According to hybrid DFT (HSE06), orthorhombic Ge2 N2 S1 (#36) has a calculated Eg of 3.75 eV.
At the DFT (r2SCAN) level, rock salt lutetium(III) nitride shows a calculated Eg of 0.20 eV. Experiment gives it a band gap of 1.55 eV (rock-salt).
According to hybrid DFT (HSE06), hexagonal Ca2 Cu1 Mg2 P3 (#194) has a calculated Eg of 1.14 eV.
At the DD-r²SCANH with spin-orbit coupling level, tetragonal AcOBr (actinium oxybromide) (#129) shows a calculated Eg of 6.14 eV.
At the hybrid DFT (HSE06) level, Cs3YF6 (Fm-3m) shows a calculated Eg of 7.81 eV.
At the DFT-PBE level, cubic Ag1 Au1 Cd2 (#225) shows a calculated Eg of 0.00 eV.
According to r²SCAN+rVV10, orthorhombic O20 Pb3 Ti7 (#65) has a calculated Eg of 1.21 eV.
According to r²SCAN+rVV10, tetragonal La1 Na1 Te2 (#141) has a calculated Eg of 1.70 eV.
According to hybrid DFT (HSE06), monoclinic Cu1 La1 Te2 (#14) has a calculated Eg of 1.27 eV.
At the DFT-PBE level, chalcostibite CuSbS2 (Pnma) shows a calculated Eg of 0.77 eV. In the lab, it shows a band gap of 1.5 eV (approximate).
According to GW (G0W0@r²SCAN), rock-salt RbF (Fm-3m) (start: r²SCAN) has a calculated Eg of 9.87 eV. Measurements on RbF (Fm-3m) find an optical gap of 9.5 eV (lowest absorption peak).
At the DFT (r2SCAN) level, tetragonal Bi1 Na1 Sr1 (#129) shows a calculated Eg of 0.70 eV.
At the hybrid DFT (HSE06) level, rhombohedral PbGeO3 (lead metagermanate) (#148) shows a calculated Eg of 3.96 eV. In the lab, PbGeO3 (phase not stated) shows an optical gap of 3.94 eV (powder, nanostructure, flower-like microstructures of nanorods 100-300 nm wide, optical absorption edge).
At the DFT (r2SCAN) level, cubic Be1 Ru2 Si1 (#225) shows a calculated Eg of 0.00 eV.
At the hybrid DFT (HSE06) level, monoclinic Ge1 N1 O2 Sc1 (#12) shows a calculated Eg of 4.67 eV.
According to hybrid DFT (HSE06), triclinic YPS4 (yttrium thiophosphate) (#2) has a calculated Eg of 3.05 eV.
At the G0W0 with spin-orbit coupling level, tetragonal CsLiMoO4 (caesium lithium molybdate) (#82) shows a calculated Eg of 7.39 eV. As measured, CsLiMoO4 (F-43m) has an optical gap of 4.2 eV (single crystal, optical absorption edge).
According to DFT (r2SCAN), Mg2ZnCl6 (Cm) has a calculated Eg of 4.44 eV.
At the hybrid DFT (HSE06) level, monoclinic Cd2 K2 O3 (#14) shows a calculated Eg of 1.93 eV.
According to hybrid DFT (HSE06), PbTiO4 (P2/c) has a calculated Eg of 3.04 eV.
At the hybrid DFT (HSE06) level, monoclinic K2 O3 Th1 (#12) shows a calculated Eg of 5.28 eV.
At the hybrid DFT (HSE06) level, monoclinic Br3 Cs1 Pd1 (#14) shows a calculated Eg of 2.48 eV.
At the hybrid DFT (HSE06) level, monoclinic Ag1 In1 Mg2 Te4 (#7) shows a calculated Eg of 1.93 eV.
According to DFT (r2SCAN), trigonal Ni3 Pd2 Sb6 (#164) has a calculated Eg of 0.00 eV.